DFT results

| crystal | symmetry | case | lab value | theory | remark | result |
|---|---|---|---|---|---|---|
| Ag2CdSiTe4 | I-42m | - | - | vdW-DF-cx | doubtful: it includes the strain energy of another functional's geometry | ΔHf -0.07 eV/atom |
| Cd3SnSeTe3 | R3m | - | - | PET-OMAD-S (machine-learned potential) | without LO-TO splitting | highest Γ-point phonon frequency 163 1/cm |
| trigonal Ga2AlAsN2 | P3m1 | - | - | PBEsol | without LO-TO splitting | highest Γ-point phonon frequency 605 1/cm |
| orthorhombic V3Cu | Cmmm | at 20 GPa | - | r2SCAN | - | cell parameter a 2.995 Å; unit cell dimension b 3.776 Å; length of lattice vector c 8.250 Å; ρ 7.703 g/cm^3; mean nearest-neighbor separation 2.410 Å; minimum first-shell coordination distance d_min of V 2.410 Å |
| rhombohedral Na2TaBiO6 | R3 | +0.8% biaxial strain in the (0001) plane | - | r2SCAN | - | volume 12.5 Å^3/atom |
| triclinic La5YSc2O12 | P1 | - | - | r2SCAN | doubtful | harmonic average of the effective mass of holes over crystal directions 3.612 m₀ |
| monoclinic Hg2MoWO8 | C2 | - | - | TASK | - | electron effective mass m* 0.86 m₀ |
| monoclinic Pb5SeTe4 | C2/m | +1% biaxial strain in the (010) plane | - | r2SCAN | - | elastic strain energy 1.721 meV atom⁻¹; mean in-plane stress σ∥ (positive = tensile) 0.809 GPa |
| Fr2AgAu5S4 | P-1 | - | - | PBEsol | - | incompressibility 11 GPa |
| tetragonal Ca4Zn | I4/m | on the lattice of Sr4Zn | - | r²SCAN+SOC | - | electronic DOS in a window of about ±0.2 eV centered on the Fermi energy 0.916 states/eV per atom |
| monoclinic HfZrPtS6 | Cm | on the lattice of HfZrPtSe6 | - | rVV10 | - | theoretical Eg^dir 1.354 eV |
| rhombohedral MoAl4 | R-3m | - | - | PBEsol | - | theoretical energy band gap 0.00 eV |
| hexagonal PdGaO2 | P63/mmc | - | - | SevenNet-l3i5 (machine-learned potential) | - | ΔHf -1.20 eV/atom |
| trigonal BaSn2Te3 | P-3m1 | - | - | HSE06 | - | theoretical energy band gap 1.16 eV |
| tetragonal HfIn2Al | I-4m2 | - | - | r²SCAN-L | - | electronic DOS in a window of about ±0.2 eV centered on the Fermi energy 0.336 states/eV per atom; Fermi velocity averaged over the Fermi surface 6.697 10⁵ m/s |
| TaNbAs2O10 | Amm2 | on the lattice of TaNbV2O10 | - | WC | - | theoretical energy band gap 2.57 eV |
| rhombohedral TiCl3 | R-3 | at 3 GPa | - | r2SCAN | - | magnetization M 0.25 μB per atom |
| hexagonal ScCuIn | P63/mmc | - | - | SCAN+rVV10 | - | electronic DOS in a window of about ±0.2 eV centered on the Fermi energy 0.609 states/eV per atom |
| orthorhombic AgSbSe3 | Cmcm | - | - | PBEsol | - | ΔHf -0.06 eV/atom |
| cubic YScAuAg | F-43m | - | - | vdW-DF3-opt1 | - | electronic DOS in a window of about ±0.2 eV centered on the Fermi energy 0.756 states/eV per atom; Fermi velocity averaged over the Fermi surface 3.994 10⁵ m/s |
| rock-salt CdS | Fm-3m | +4.5% uniaxial strain along [001], other dimensions held | CdS (F-43m): highest zone-centre phonon = 246 cm⁻¹ (film, 4.1 nm, 100 K, in situ resonant Raman) | PBEsol | without LO-TO splitting | highest Γ-point phonon frequency 146 1/cm |
| trigonal LaCaCu2Ga2 | P-3m1 | - | - | r2SCAN | - | c-axis resistivity–mean free path product 17.87 10⁻¹⁶ Ω m² |
| triclinic SiGe7O16 | P1 | - | - | CAM-B3LYP+SOC | - | theoretical energy band gap 8.64 eV |
| Hf2N2Se | Immm | - | - | PET-OMat-S (machine-learned potential) | - | GH 49.49 GPa; VRH Young's modulus 130.8 GPa; energy relative to the P63/mmc phase 45.17 meV atom⁻¹; Poisson's ratio (Hill) 0.322; polycrystalline P-wave velocity 4.652 km/s; polycrystalline shear wave velocity 2.384 km/s |